Simulation summary

Zn3SeTe2 in P3m1 by PET-OMAD-S (machine-learned potential) (remark: without LO-TO splitting) => ω_max(Γ) 215 cm^-1
chalcopyrite lithium indium telluride by GGA-PBE (remark: without LO-TO splitting) => ω_max(Γ) 310 cm^-1
Hg4Zn4S7Se in P3m1 by Stillinger-Weber (force field) (remark: without LO-TO splitting) => ω_max(Γ) 448 cm^-1
BaSnTi2O6 in P4/mmm by MACE-MPA-0 (machine-learned potential) (remark: without LO-TO splitting) => ω_max(Γ) 648 cm^-1
rutile tin dioxide, +3% biaxial strain in the (001) plane, other dimensions held by GGA-PBEsol (remark: without LO-TO splitting) => ω_max(Γ) 664 cm^-1 [expt.: unstrained SnO2 (rutile, P42/mnm): highest zone-centre phonon 776 cm⁻¹ (B2g Raman)]
HgZnSeTe in P2 by GGA-PBEsol (remark: without LO-TO splitting) => ω_max(Γ) 248 cm^-1
InAlPSb in Pmm2, +1% biaxial strain in the (001) plane by PET-OMat-S (machine-learned potential) (remark: without LO-TO splitting) => ω_max(Γ) 343 cm^-1
CsKBrI in P4mm, +2% biaxial strain in the (100) plane by GGA-PBEsol (remark: without LO-TO splitting) => ω_max(Γ) 93 cm^-1
rhombohedral indium monoselenide, +3% uniaxial strain along [0001] by r²SCAN+D3(BJ)-ATM (remark: without LO-TO splitting) => ω_max(Γ) 228 cm^-1 [expt.: unstrained InSe (γ (3R), R3m): highest zone-centre phonon 225 cm⁻¹ (single crystal, A1 nonpolar mode, Raman scattering)]
wurtzite Si0.5Ge0.5 in P63mc, +1.2% biaxial strain in the (11-20) plane by GFN1-xTB (tight binding) (remark: without LO-TO splitting) => ω_max(Γ) 327 cm^-1 [expt.: Si0.5Ge0.5 (diamond-type random alloy, Fd-3m): highest zone-centre phonon 490 cm⁻¹ (film, 300 K, Raman scattering)]
Al8P2Bi3Sb3 in P3m1 by MACE-MPA-0 (machine-learned potential) (remark: without LO-TO splitting) => ω_max(Γ) 390 cm^-1
Fe2PdPt3Ni2 in Cmmm by SevenNet-0 (machine-learned potential) (remark: without LO-TO splitting) => ω_max(Γ) 202 cm^-1
ReO3-type tungsten(VI) oxide by PET-MAD-S 1.6 (machine-learned potential) (remark: without LO-TO splitting) => ω_max(Γ) 552 cm^-1
SnPb2S3 in Immm, +4.5% biaxial strain in the (001) plane by GGA-PBE (remark: without LO-TO splitting) => ω_max(Γ) 197 cm^-1
B1 sodium hydride, -1% biaxial strain in the (001) plane by PET-OMat-S (machine-learned potential) (remark: without LO-TO splitting) => ω_max(Γ) 499 cm^-1 [expt.: unstrained NaH (Fm-3m): highest zone-centre phonon 500.3 cm⁻¹ (powder, zone-centre TO phonon)]
LiBiSe3 in R-3c by GGA-PBEsol (remark: without LO-TO splitting) => ω_max(Γ) 392 cm^-1
LiCaMg2 in P4/mmm, +3.6% biaxial strain in the (001) plane by GGA-PBE (remark: without LO-TO splitting) => ω_max(Γ) 275 cm^-1
α-nickel(II) sulfide in P63/mmc, +2% uniaxial strain along [1-100], other dimensions held by DFT-LDA (remark: without LO-TO splitting) => ω_max(Γ) 300 cm^-1 [expt.: unstrained NiS (R3m): highest zone-centre phonon 370 cm⁻¹ (Raman)]
iron(II) selenide, atomically thin sheet by GGA-PBE (remark: doubtful; without LO-TO splitting) => ω_max(Γ) 329 cm^-1
Ga3AlAs4 in P3m1 by MACE-MPA-0 (machine-learned potential) (remark: without LO-TO splitting) => ω_max(Γ) 332 cm^-1
silver bromide in Fm-3m, on the lattice of AgCl by DFT-LDA (remark: without LO-TO splitting) => ω_max(Γ) 145 cm^-1 [expt.: unstrained AgBr (rock-salt, Fm-3m): zone-centre TO phonon 79.6 cm⁻¹]
MoSeTe, sheet, +3% uniaxial strain along a shortest lattice vector by GGA-PBE (remark: without LO-TO splitting) => ω_max(Γ) 312 cm^-1
Nb2TaVO8 in Cmm2 by PET-OMat-S (machine-learned potential) (remark: not the ground state; without LO-TO splitting) => ω_max(Γ) 712 cm^-1
Cd2SSe in P3m1, at 1.5 GPa by Stillinger-Weber (force field) (remark: without LO-TO splitting) => ω_max(Γ) 371 cm^-1